Computed values

Compound	Space group	System	Method	Remark	Highest zone-center phonon frequency [cm⁻¹]	measured
chalcopyrite CuGaSe2	I-42d, #122	-0.5% biaxial strain in the (100) plane	PET-OMat-S (machine-learned potential)	without LO-TO splitting	231	unstrained CuGaSe2 (I-42d): highest zone-centre phonon = 257 cm⁻¹ (polarised infrared reflectivity)